Formula & Symmetry & Theory & Remark & Result & measured \\
\hline
3C-metallic silver & - & r2SCAN & metallic, and in good metals electrons carry most of the heat & electronic thermal conductivity from the Wiedemann–Franz law at room temperature 410 W/(m K); bulk-to-shear modulus ratio 3.49; speed of longitudinal sound waves 3.72 km s⁻¹; sound velocity v_T (shear mode) 1.69 km s⁻¹; average acoustic velocity 1.91 km s⁻¹; T_Debye 220 K; minimum lattice thermal conductivity 0.59 W/(m K) & longitudinal speed of sound = 3.65 km/s (polycrystal, 295 K), transverse speed of sound = 1.6 km/s (isotropic), mean speed of sound = 1.817 km/s (Debye average of CRC Handbook measured speeds), Debye temperature = 212 K (from elastic constants) \\
MnP-type molybdenum monoarsenide & Pnma, No. 62 & r2SCAN & metallic, and in good metals electrons carry most of the heat & electronic thermal conductivity from the Wiedemann–Franz law at room temperature 13 W/(m K); bulk-to-shear modulus ratio 2.07; speed of longitudinal sound waves 5.81 km s⁻¹; sound velocity v_T (shear mode) 3.15 km s⁻¹; average acoustic velocity 3.52 km s⁻¹; T_Debye 413 K; minimum lattice thermal conductivity 1.0 W/(m K) & - \\
ZrTiCu & P4/nmm & r2SCAN & metallic, and in good metals electrons carry most of the heat & electronic thermal conductivity from the Wiedemann–Franz law at room temperature 20 W/(m K); bulk-to-shear modulus ratio 2.43; speed of longitudinal sound waves 5.37 km s⁻¹; sound velocity v_T (shear mode) 2.77 km s⁻¹; average acoustic velocity 3.10 km s⁻¹; T_Debye 358 K; minimum lattice thermal conductivity 0.91 W/(m K) & - \\
WPd₂Ag & P4/mmm, No. 123 & r2SCAN & metallic, and in good metals electrons carry most of the heat & electronic thermal conductivity from the Wiedemann–Franz law at room temperature 66 W/(m K); bulk-to-shear modulus ratio 2.54; speed of longitudinal sound waves 4.55 km s⁻¹; sound velocity v_T (shear mode) 2.31 km s⁻¹; average acoustic velocity 2.59 km s⁻¹; T_Debye 309 K; minimum lattice thermal conductivity 0.82 W/(m K) & - \\
PdCuIn₄ & I422, No. 97 & r2SCAN & metallic, and in good metals electrons carry most of the heat & electronic thermal conductivity from the Wiedemann–Franz law at room temperature 62 W/(m K); bulk-to-shear modulus ratio 3.64; speed of longitudinal sound waves 3.61 km s⁻¹; sound velocity v_T (shear mode) 1.62 km s⁻¹; average acoustic velocity 1.83 km s⁻¹; T_Debye 201 K; minimum lattice thermal conductivity 0.52 W/(m K) & - \\
ScPtAl & Pnma, No. 62 & r2SCAN & metallic, and in good metals electrons carry most of the heat & electronic thermal conductivity from the Wiedemann–Franz law at room temperature 24 W/(m K); bulk-to-shear modulus ratio 3.62; speed of longitudinal sound waves 4.68 km s⁻¹; sound velocity v_T (shear mode) 2.10 km s⁻¹; average acoustic velocity 2.37 km s⁻¹; T_Debye 272 K; minimum lattice thermal conductivity 0.73 W/(m K) & - \\
SrPdSb & P63/mmc & r2SCAN+rVV10 & metallic, and in good metals electrons carry most of the heat & electronic thermal conductivity at room temperature from the Wiedemann–Franz law (r2SCAN) 22 W/(m K); bulk-to-shear modulus ratio 2.59; speed of longitudinal sound waves 3.81 km s⁻¹; sound velocity v_T (shear mode) 1.93 km s⁻¹; average acoustic velocity 2.16 km s⁻¹; T_Debye 214 K; minimum lattice thermal conductivity 0.47 W/(m K) & - \\
ScRhPt2 & P4/mmm & r2SCAN & metallic, and in good metals electrons carry most of the heat & electronic thermal conductivity from the Wiedemann–Franz law at room temperature 59 W/(m K); bulk-to-shear modulus ratio 1.98; speed of longitudinal sound waves 4.99 km s⁻¹; sound velocity v_T (shear mode) 2.74 km s⁻¹; average acoustic velocity 3.05 km s⁻¹; T_Debye 366 K; minimum lattice thermal conductivity 0.94 W/(m K) & - \\